Sr2Cu2ZnO2Se2 (I4/mmm): calculated and measured properties

Band gap
- calculated, r2SCAN+D3(BJ)-ATM: 1.25 eV
- calculated, HISS: 2.51 eV
- calculated, rMS-RPBEl: 0.69 eV
- calculated, N12-SX: 2.05 eV
- calculated, PBEsol: 0.70 eV
- calculated, r²SCAN: 1.15 eV
- calculated, LDA (VWN): 0.47 eV
- calculated, LDA: 0.81 eV
- calculated, PBEsol+SOC: 0.49 eV
- calculated, GAM: 0.53 eV
- calculated, HSE06: 1.89 eV
- calculated, r2SCAN+rVV10: 1.23 eV
- calculated, WC: 0.65 eV
- measured: 2.16 eV (powder, diffuse reflectance)

Lattice constant a
- calculated, HSE06: 4.063 Å
- calculated, PBEsol: 4.038 Å
- calculated, r²SCAN: 4.051 Å
- measured: 4.065 Å (powder neutron diffraction)
- measured: 4.067 Å (tetragonal Sr2Mn3Sb2O2 type, 298 K, powder X-ray diffraction)
- measured: 4.056 Å (tetragonal Sr2Mn3Sb2O2 type, 100 K, single crystal X-ray diffraction)

Lattice constant c
- calculated, r²SCAN: 18.44 Å
- calculated, PBEsol: 18.11 Å
- calculated, HSE06: 18.5 Å
- measured: 18.273 Å (tetragonal Sr2Mn3Sb2O2 type, 100 K, single crystal X-ray diffraction)
- measured: 18.375 Å (powder neutron diffraction)
- measured: 18.385 Å (tetragonal Sr2Mn3Sb2O2 type, 298 K, powder X-ray diffraction)